Calculated properties

At the PBE+D3(BJ) level, a free-standing 2D crystal of ordered InSe$_{0.5}$S$_{0.5}$ (space group P3m1) (1 layer) shows a mean nearest-neighbour distance of 2.599 Å, a thickness t measured between outermost atomic centres of 5.289 Å and a cell length a of 3.948 Å.

At the HSE06 level, a free-standing 2D crystal of WSSe (space group P$\bar{3}$m1) (3 layers) shows a computed bandgap energy of 1.43 eV. Measurements on WSSe (P3m1) find an optical gap of 1.84 eV (film, 1 layer, photoluminescence band centre).

At the GGA-PBEsol level, the TiSiGe(100) surface (space group Fdd2) (6.1 Å film) shows a work function of 4.07 eV.

At the PBE0 level, ordered Hf$_{0.5}$Zr$_{0.5}$S$_{2}$ (space group P$\bar{1}$) shows a computed bandgap energy of 2.18 eV.

At the PET-OMat-S (machine-learned potential) level, neutral Cu$_\text{i}$ in Ga$_{2}$InN$_{3}$ (space group Cm) (24-atom cell, from the pure elements) shows a defect formation enthalpy ΔH$_{f}$ of 3.75 eV.

According to PW91, the monoclinic Ga$_{2}$O$_{3}$(100) surface (6.0 Å film) has a computed bandgap energy of 2.21 eV. In experiments on bulk Ga2O3 (β, C2/m), the optical gap is 4.7 eV (single crystal, (100) face, UV transmission).

At the LDA level, Cl substituting for C in TaNbCN (space group R3m) (1 in 7) shows a ΔE$_{sub}$ of 2.35 eV.

According to r2SCAN+rVV10, TiNbS4 (space group P-1) has a DOS near E$_{F}$ (about ±0.4 eV) of 0.393 states/eV per atom.